{"compound": "rhombohedral ZnB2GeO6", "space_group": "R-3, No. 148", "method": "rMGGAC", "calculated band gap [eV]": 5.25}
{"compound": "tetragonal TaVMoRu", "space_group": "P4mm, No. 99", "system": "ε_biax = +0.5% in the (100) plane", "method": "DFT-HSE06", "calculated band gap [eV]": 0.00}
{"compound": "r-BN", "expt.": "BN (F-43m): volume = 5.91 Å³/atom (diffraction)", "method": "GFN1-xTB (tight binding)", "volume [Å³ per atom]": 9.2}
{"compound": "cubic W6IrNi", "space_group": "Pm-3, No. 200", "method": "DFT-r2SCAN", "energy of formation [eV per atom]": 0.09}
{"compound": "tetragonal Y3Zn2In", "space_group": "P4/mmm, No. 123", "method": "PET-OMat-S (machine-learned potential)", "volume [Å³ per atom]": 24.1}
{"compound": "monoclinic NaHSe", "space_group": "P2_1/m, No. 11", "method": "DFT-HSE06", "remark": "without LO-TO splitting", "top optical phonon [cm⁻¹]": 2365}
{"compound": "rhombohedral In3B2P2Sb3", "space_group": "R3m, No. 160", "method": "PET-OMAD-S (machine-learned potential)", "energy of formation [eV per atom]": 0.37}
{"compound": "trigonal ScAgTe2", "space_group": "P-3m1, No. 164", "method": "DFT-r2SCAN", "energy of formation [eV per atom]": -0.94}
{"compound": "triclinic CsK3GaI5", "space_group": "P1, No. 1", "method": "PET-MAD-S 1.6 (machine-learned potential)", "volume [Å³ per atom]": 46.5}
{"compound": "AlPSiS", "space_group": "P3m1", "method": "r2SCAN+rVV10", "calculated smallest direct gap [eV]": 2.296}
{"compound": "orthorhombic Cs4Na2Li2TeSe3", "space_group": "Fmm2, No. 42", "system": "at 4.5 gigapascals", "method": "PBEsol+D3", "calculated band gap [eV]": 2.18}
{"compound": "monoclinic Ag2CdGeSe2Te2", "space_group": "C2, No. 5", "system": "uniaxially strained by +1% along [010], zero transverse strain", "method": "DFT-r2SCAN", "lowest optical phonon at the zone centre (negative if imaginary) [cm⁻¹]": 28.91}
{"compound": "Au3Sn2In", "space_group": "P-6m2", "method": "HISS", "remark": "without LO-TO splitting", "top optical phonon [cm⁻¹]": 144}
{"compound": "Ta2Se", "space_group": "P4/nmm", "method": "HSE06+D3(BJ)", "energy of formation [eV per atom]": -0.59}
{"compound": "tetragonal IrAgSn4", "space_group": "P4/mmm, No. 123", "method": "DFT-r2SCAN", "volume [Å³ per atom]": 23.4}
{"compound": "orthorhombic V4C3", "space_group": "Cmmm, No. 65", "method": "PET-MAD-S 1.6 (machine-learned potential)", "energy of formation [eV per atom]": -0.66}
{"compound": "cubic Si", "space_group": "Ia-3, No. 206", "system": "ε_biax = +0.5% in the (110) plane", "expt.": "unstrained Si (diamond, Fd-3m): highest zone-centre phonon = 521 cm⁻¹ (Raman scattering)", "method": "PET-OMat-S (machine-learned potential)", "remark": "without LO-TO splitting", "top optical phonon [cm⁻¹]": 448}
{"compound": "GaAl2PAs2", "space_group": "P3m1", "method": "DFT-PBEsol", "remark": "without LO-TO splitting", "top optical phonon [cm⁻¹]": 421}
{"compound": "hexagonal GaAl2N3", "space_group": "P6_3mc, No. 186", "system": "ε_biax = -0.5% in the (0001) plane", "method": "PET-OMat-S (machine-learned potential)", "energy relative to the unstrained cell [meV/atom]": 0.765, "mean in-plane stress, positive in tension [GPa]": -2.247}
{"compound": "monoclinic CdInGaSe2Te2", "space_group": "C2, No. 5", "system": "at 3 gigapascals", "method": "r2SCAN+SOC", "volume [Å³ per atom]": 29.0}
{"compound": "orthorhombic BaLaAgS3", "space_group": "Cmcm, No. 63", "method": "r2SCAN+SOC", "calculated smallest direct gap [eV]": 2.453}
{"compound": "YAuC2", "space_group": "Amm2", "system": "on the lattice of YRhC2", "method": "DFT-PBEsol", "density of states within about 0.2 eV of the Fermi level [states/eV per atom]": 0.237, "mean Fermi velocity [10⁵ m/s]": 5.160, "Drude plasma energy (mean over directions) [eV]": 3.836, "resistivity times mean free path, ρλ (mean over directions) [10⁻¹⁶ Ω m²]": 19.70}
{"compound": "rhombohedral TeSeO6", "space_group": "R-3, No. 148", "method": "DFT-PBEsol", "lowest optical phonon at the zone centre (negative if imaginary) [cm⁻¹]": 207.5}
{"compound": "CsLaTeSe", "space_group": "R3m", "method": "HSEsol", "calculated smallest direct gap [eV]": 2.832}